First-principles data

Crystal  Space group  Case  Functional  Average volume per atom [A^3/atom]  experimental value
Sr2Cu2ZnO2Se2  I4/mmm  -  r2SCAN+rVV10  16.5  -
Ga3Zn3Sb2AsS3  Cm  -  PET-OMat-S (machine-learned potential)  24.2  -
Z-phase CrNbN  -  -1% uniaxial deformation along [001]  DFT-HSE06  10.8  unstrained CrNbN (P4/nmm): volume 11.36 Å³/atom (diffraction)
Y2PTe  C2/m  -  DFT-r2SCAN  26.0  -
Al3NiW2  R-3m  -4.5% uniaxial deformation along [0001]  OFR2  13.2  -
rutile HfO2  P42/mnm  -  DFT-PBEsol  12.3  HfO2 (P21/c): volume 11.53 Å³/atom (diffraction)
InGaB2N4  I-42m  at 1.5 GPa  PET-OMAD-S (machine-learned potential)  9.1  -
ZnBaO2  P3121  -2% uniaxial deformation along [1-100]  Hartree-Fock  17.5  unstrained ZnBaO2 (P3121): volume 17.00 Å³/atom (diffraction)
Cd4SSeTe2  R3m  -  PET-MAD-S 1.6 (machine-learned potential)  31.0  -
MoTi2  C2/m  -  vdW-DF-cx  15.9  -
VTe2  P-3m1  -  r2SCAN+rVV10  26.0  VTe2 (C2/m): volume 24.47 Å³/atom (diffraction)
L10 CuPd  -  -  DFT-r2SCAN  13.2  CuPd (Pm-3m): volume 13.34 Å³/atom (diffraction)
CdHg5Se2Te4  Cm  at 3 GPa  Stillinger-Weber (force field)  29.9  -
γ-FeSi2  -  biaxially strained by +2.4% in the (001) plane  PET-OMat-S (machine-learned potential)  13.4  unstrained FeSi2 (P4/mmm): volume 12.47 Å³/atom (diffraction)
In8PAs6Sb  R3m  -  DFT-PBEsol  28.6  -
Ti4Si3GeTe4  I-42m  -  DFT-PBEsol  18.6  -
Ru3Ga  I4/mmm  -  DFT-r2SCAN  13.7  -
NiAg2W  Pmmm  -  DFT-r2SCAN  15.0  -
Sr2GeO4  Ama2  biaxially strained by -3% in the (010) plane  SevenNet-l3i5 (machine-learned potential)  15.8  -
MgCu2In  P4/mmm  -  r2SCAN+SOC  15.8  -
CuLi4Si  P4/mmm  -  DFT-r2SCAN  18.9  -
Nb2Ru  P-3m1  -  DFT-HSE06  16.1  -
CdCa4Ba  P4/mmm  biaxially strained by -3% in the (001) plane  r2SCAN+D3(BJ)+SOC  39.5  -
Nb2Ba2O7  C2/m  -1.5% uniaxial deformation along [010]  mBEEF  20.5  -